First-principles data

* r-TiAl2, -1.6% biaxial strain in the (100) plane: DFT (PBEsol) density of states N(E) averaged over approximately E_F ± 0.4 eV 0.446 states/eV per atom, energy relative to the unstrained structure 6.211 meV/atom, avg. in-plane stress (+ = tension) -3.981 GPa
* HT-TiPtGe in Pnma, +1.5% shear strain between [001] and [100]: r2SCAN meta-GGA (remark: doubtful: the average over energy may be far from the value at the Fermi level itself, and can even change the other way) density of states N(E) averaged over approximately E_F ± 0.4 eV 0.401 states/eV per atom
* MnGe in P6/mmm, spins ferromagnetic: r²SCAN+rVV10 density of states N(E) averaged over approximately E_F ± 0.4 eV 0.355 states/eV per atom, spin polarisation near the Fermi level -26.66 %, maximum site-projected spin moment 2.445 μB [observed: MnGe (B20 cubic, P213): ordered moment 1.83 μB (for Mn, 10 K, neutron powder diffraction)]
* HfScIr2 in P4/mmm: r²SCAN+rVV10 density of states N(E) averaged over approximately E_F ± 0.4 eV 0.663 states/eV per atom, ΔE relative to the Fm-3m configuration 4.802 meV/atom
* Y7LuC3N in R3m, at 4.5 GPa: r²SCAN+SOC density of states N(E) averaged over approximately E_F ± 0.4 eV 0.661 states/eV per atom
* W2VO6 in P4_2/mnm: HSE06 hybrid DFT density of states N(E) averaged over approximately E_F ± 0.4 eV 0.084 states/eV per atom, spin polarisation near the Fermi level 9.08 %, shear modulus (VRH average) 135.4 GPa, Hill Young's modulus E_H 350.2 GPa, elastic stiffness constant C11 406.7 GPa, elastic stiffness constant C12 280.6 GPa
* Pd2AuTl in P4_2/mmc: DFT-LDA density of states N(E) averaged over approximately E_F ± 0.4 eV 0.383 states/eV per atom
* Mg5Zn in Pmma: HSE12s density of states N(E) averaged over approximately E_F ± 0.4 eV 0.333 states/eV per atom
* La6GeTe3S2 in C2/m, -1.2% uniaxial strain along [010]: HSE12s+SOC density of states N(E) averaged over approximately E_F ± 0.4 eV 0.377 states/eV per atom
* Ta11Mn in Cmmm: N12 density of states N(E) averaged over approximately E_F ± 0.4 eV 1.165 states/eV per atom
* Ta3WSi2C6 in P3m1: BEEF-vdW density of states N(E) averaged over approximately E_F ± 0.4 eV 0.391 states/eV per atom
* ordered Hf0.25Zr0.75TiGe in Amm2: DFT (PBEsol) density of states N(E) averaged over approximately E_F ± 0.4 eV 0.896 states/eV per atom
* MnAl6 in Cmcm, -2.4% uniaxial strain along [010], other dimensions held: r²SCAN-L density of states N(E) averaged over approximately E_F ± 0.4 eV 0.315 states/eV per atom
* MnAu14Sn in P4/mmm: BEEF-vdW density of states N(E) averaged over approximately E_F ± 0.4 eV 0.376 states/eV per atom, spin polarisation near the Fermi level -11.12 %, maximum site-projected spin moment 4.145 μB
* C10H6Br2AgI4N2 in P-1, at 2 GPa: rVV10 (remark: doubtful: the average over energy may be far from the value at the Fermi level itself, and can even change the other way) density of states N(E) averaged over approximately E_F ± 0.4 eV 0.132 states/eV per atom
* CoCu4Al7 in Cmm2, at 16 GPa: DFT (PBEsol) density of states N(E) averaged over approximately E_F ± 0.4 eV 0.372 states/eV per atom
* In2B4PSb5 in P3m1, -1.5% biaxial strain in the (0001) plane: HSE06 hybrid DFT density of states N(E) averaged over approximately E_F ± 0.4 eV 0.245 states/eV per atom
* YZrTiNi9 in R3m, +2% biaxial strain in the (0001) plane: r²SCAN+SOC density of states N(E) averaged over approximately E_F ± 0.4 eV 1.051 states/eV per atom, energy relative to the unstrained structure 10.40 meV/atom, avg. in-plane stress (+ = tension) 6.070 GPa
* Ag2CdSnSe3Te in Ama2: HLE17 density of states N(E) averaged over approximately E_F ± 0.4 eV 0.373 states/eV per atom
* YMn3In9 in C2/m: HSE06 hybrid DFT density of states N(E) averaged over approximately E_F ± 0.4 eV 0.392 states/eV per atom, spin polarisation near the Fermi level -21.49 %, maximum site-projected spin moment 4.074 μB
* FePdCu2 in I-4m2, spins parallel: DFT (PBEsol) density of states N(E) averaged over approximately E_F ± 0.4 eV 0.802 states/eV per atom, spin polarisation near the Fermi level -62.63 %, maximum site-projected spin moment 2.897 μB
* NbRu3O8 in C2/m, +2% biaxial strain in the (001) plane: r2SCAN meta-GGA density of states N(E) averaged over approximately E_F ± 0.4 eV 0.638 states/eV per atom, energy relative to the unstrained structure 6.520 meV/atom, avg. in-plane stress (+ = tension) 5.045 GPa
* Ta2TiSi3C6 in P3m1, +3% biaxial strain in the (11-20) plane: HSE06 hybrid DFT (remark: doubtful: the average over energy may be far from the value at the Fermi level itself, and can even change the other way) density of states N(E) averaged over approximately E_F ± 0.4 eV 0.244 states/eV per atom
* Ni2In in Pnma, +1.5% uniaxial strain along [001], other dimensions held: DFT (PBEsol) density of states N(E) averaged over approximately E_F ± 0.4 eV 0.799 states/eV per atom, energy relative to the unstrained structure 2.185 meV/atom, σ_uniaxial (tensile > 0) 3.594 GPa
* BaHg2 in C2/c, on the lattice of BaZn2: BEEF-vdW density of states N(E) averaged over approximately E_F ± 0.4 eV 0.691 states/eV per atom
* ordered Sr2InZn3Sn1.5Ge2.5 in Fmm2: r2SCAN meta-GGA (remark: doubtful) density of states N(E) averaged over approximately E_F ± 0.4 eV 0.176 states/eV per atom
* B2Al5As4Bi3 in R3m, at 4 GPa: SCAN+rVV10 density of states N(E) averaged over approximately E_F ± 0.4 eV 0.133 states/eV per atom
* Mg5Ag6In in Immm: MS0 density of states N(E) averaged over approximately E_F ± 0.4 eV 0.255 states/eV per atom
* Fe3Si4 in C2/m, spins alternating (010) planes: r2SCAN meta-GGA density of states N(E) averaged over approximately E_F ± 0.4 eV 0.611 states/eV per atom, maximum site-projected spin moment 1.823 μB, relative energy vs. the run started from ferromagnetic order 108.9 meV per Fe atom
* iron diboride (FeB2) in P6/mmm: DFT (PBEsol) density of states N(E) averaged over approximately E_F ± 0.4 eV 0.655 states/eV per atom, spin polarisation near the Fermi level -37.98 %, maximum site-projected spin moment 0.598 μB, MAE (positive for easy axis) 0.002 meV/atom, MAE per unit volume (positive for easy-axis anisotropy) 0.038 MJ/m³, orbital magnetic moment of the most magnetic element 0.017 μB
* Mn2Ru2PdPt5Ni6 in Fmm2: BEEF-vdW density of states N(E) averaged over approximately E_F ± 0.4 eV 1.092 states/eV per atom, spin polarisation near the Fermi level -9.38 %, maximum site-projected spin moment 3.767 μB
* Zr2MnCu in Immm, +1.5% biaxial strain in the (001) plane: optB88-vdW density of states N(E) averaged over approximately E_F ± 0.4 eV 0.908 states/eV per atom